First-principles data

MgPbSSe in R3m, (11-20) surface, 8.1 Å film by HSE06@PBE => ionization potential 5.7 eV
TaNb3 in Fm-3m by PBE => density of states within about 0.4 eV of the Fermi level 1.392 states/eV per atom, shear modulus (Hill average) 40.59 GPa, Young's modulus (Hill average) 113.1 GPa, highest zone-centre vibration of the computed cell 202.2 cm⁻¹, energy of mixing from Ta and Nb in the Im-3m structure -1.756 meV/atom, Poisson's ratio (Hill average) 0.393
SnPtSe4 in C2/m, 2D slab, 1L by PBE+rVV10L (remark: doubtful: it includes the strain energy of another functional's geometry) => cleavage energy 0.2 J/m2
ZrGeSb in P4/nmm, neutral native Zr interstitial, 24-atom host supercell, chemical potentials taken from the elemental phases by PW91 (remark: doubtful: it includes the strain energy of another functional's geometry) => formation energy 2.9 eV
Ta4CN3 in Fmm2 by PBEsol => density of states within about 0.4 eV of the Fermi level 0.336 states/eV per atom, energy of mixing from TaC and TaN in the P-6m2 structure -32.48 meV/atom
Sn4Si7Ge in Cm by PBEsol => formation energy 0.1 eV/atom
HfSeTe in P3m1, sheet, 2 layers by LDA => cleavage energy 0.2 J/m2
(001)-oriented TaW2Mo surface in C2/c, thickness t = 9.0 Å by EAM (force field) => surface energy 2.3 J/m2
MoSiC2 in P63mc, (11-20) surface, 4.7 Å film by PET-OMat-S (machine-learned potential) => surface energy 1.9 J/m2
(11-20)-oriented α-zirconium surface, thickness t = 8.1 Å by MEAM (force field) => surface energy 2.4 J/m2 [measured: Zr (α (hcp), P63/mmc): mean surface energy = 1.9 J/m²]
FeNiB2, slab model of the (010) surface, roughly 9 angstroms thick, using the ordered phase's crystallographic axes, outermost iron atoms replaced by manganese by PBE => magnetic moment 0.1 μB/atom
SrSi6N8 in Imm2 by HSE06@PBE => calculated widest gap near the Fermi level 4.490 eV, calculated gap between filled and empty levels 4.490 eV [measured: band gap = 3.6 eV (powder, diffuse reflectance edge)]
polar orthorhombic zirconium(IV) oxide by GLLB-SC => calculated smallest direct gap 7.149 eV [measured: ZrO2 (monoclinic, P21/c): smallest direct gap = 5.3 eV (electron energy loss spectroscopy)]
Hg2AsI in R3m, sheet, 2 layers by PBE+D3(BJ) => density of states within about 0.2 eV of the Fermi level 0.092 states/eV per atom
GeSi2N4 in Pm, Sb substituting for Si (site 3 of 4), 25% Sb by PBE => lattice constant a 8.465 Å, lattice constant b 3.057 Å, lattice constant c 7.848 Å, mean distance from the doped site to its 4 nearest neighbours 2.087 Å, change in volume per atom 7.979 %
Hf3NbC4 in R-3m, C-site S (next to 6 Hf), 1 of 16 replaced by AM05 (remark: doubtful: it includes the strain energy of another functional's geometry) => substitution energy -0.4 eV
(001)-oriented ZrTiSi4 surface in C2/m, thickness t = 14.4 Å by r2SCAN => density of states within about 0.2 eV of the Fermi level 0.240 states/eV per atom
HfTiSi4 in F222, Si-site Bi (14-fold site), 1 of 24 replaced by PBEsol => lattice constant a 4.929 Å, lattice constant b 8.445 Å, lattice constant c 8.755 Å, mean distance from the doped site to its 14 nearest neighbours 2.976 Å, change in volume per atom 2.504 %
Ge3SnSi2N8 in Pm by PBEsol => volume 12 Å³/atom
LiH in Fm-3m, Mg substituting for Li, 1 in 27 by PBE => calculated widest gap near the Fermi level 2.976 eV, calculated gap between filled and empty levels 0.000 eV
(11-20)-oriented Pb2SnS2Se surface in P3m1, thickness t = 8.5 Å by HSEsol => ionization potential 4.9 eV
NbWSi4 in Cmmm by PET-OMat-S (machine-learned potential) => lowest optical phonon at the zone centre (negative if imaginary) 163.4 cm⁻¹
WMoSeTe3 in C2/m by PBEsol (remark: doubtful: it includes the strain energy of another functional's geometry) => formation energy -0.3 eV/atom
GeSi3C3Sn in P3m1, neutral missing C atom (site 2 of 3), supercell of 32 atoms by PBEsol => density of states within about 0.4 eV of the Fermi level 0.167 states/eV per atom
(100)-oriented InGa2As3 surface in I-4m2, thickness t = 6.2 Å by RPBE => electron affinity 4.3 eV
24R-carborundum, Si-site Al (site 3 of 8), doped with 4.17% aluminum by PBEsol => lattice constant a 3.088 Å, lattice constant c 60.59 Å, mean distance from the doped site to its 4 nearest neighbours 1.984 Å, change in volume per atom 0.682 %
AuCuFe2Bi2 in P-4m2 by AM05 => magnetic moment 0.8 μB/atom
(11-20)-oriented BaYbPBr surface in R3m, thickness t = 4.4 Å by PBE => surface energy 0.5 J/m2
DyNbO4 in P2/c by HSE03 => magnetic moment 0.8 μB/atom
TiWS4 in Cm by rev-vdW-DF2 => volume 18 Å³/atom
MoRh in P-6m2 by PBE => calculated band gap 0.0 eV [measured: MoRh (phase not stated): band gap = 0 eV (a metal, no gap)]
NbVMo2S8 in P-6m2, neutral V interstitial, 36-atom cell, from the pure elements by SevenNet-0 (machine-learned potential) (remark: doubtful: it includes the strain energy of another functional's geometry) => formation energy -1.1 eV